Simulation summary

laffittite (HgAgAsS3); DFT-r2SCAN; lattice constant a 6.701 Å; lattice constant b 11.34 Å; lattice constant c 7.846 Å [lab value: a = 6.643, c = 7.732 Å (X-ray diffraction, on the paper's own axes)]
SnHfO4 (I41md, #109), N incorporated on the O sublattice (next to 2 Hf and 1 Sn), doped with 12.5% nitrogen; DFT-PBEsol; lattice constant a 6.849 Å; lattice constant c 6.432 Å; mean distance from the doped site to its 3 nearest neighbours 2.137 Å; change in volume per atom 2.058 %
Si3Ge3N8 (Pm, #6), Al incorporated on the Ge sublattice (site 3 of 3), doped with 16.7% aluminum; DFT-PBEsol; lattice constant a 7.819 Å; lattice constant b 2.988 Å; lattice constant c 7.857 Å; mean distance from the doped site to its 4 nearest neighbours 1.837 Å; change in volume per atom 0.267 %
YSc4InN6 (C2), C substituting for N (site 2 of 3), 1 in 18; DFT-PBE; lattice constant a 5.671 Å; lattice constant b 9.798 Å; lattice constant c 5.676 Å; mean distance from the doped site to its 6 nearest neighbours 2.328 Å; change in volume per atom 0.657 %